DFT results

HSE06 predicts that the (10-10) face of ScAl2F9 [P-3m1] (terminated by half a layer of F over AlF, 2 F and ScF, from the bulk band edges) has a VBM depth below vacuum of 12.53 eV.
HSE06 gives the (111) surface of γ-Ge3N4 [Fd-3m] (ending in half a plane of Ge over 4 N, from the bulk band edges) a VBM depth below vacuum of 6.42 eV.
r2SCAN+rVV10 predicts that the (11-1) face of C20H12Cd3N14S6 [P-1] (terminated by S over S and HS, from the bulk band edges) has a VBM depth below vacuum of 6.43 eV.
r2SCAN+rVV10 gives the (012) face of ordered GeSe0.5S0.5 [Pmc21] (terminated by Se over S and Ge, from the bulk band edges) a VBM depth below vacuum of 5.29 eV. When GeSe0.5S0.5 (alloy, Pnma) is measured, the ionisation energy is 5.6 eV (XPS).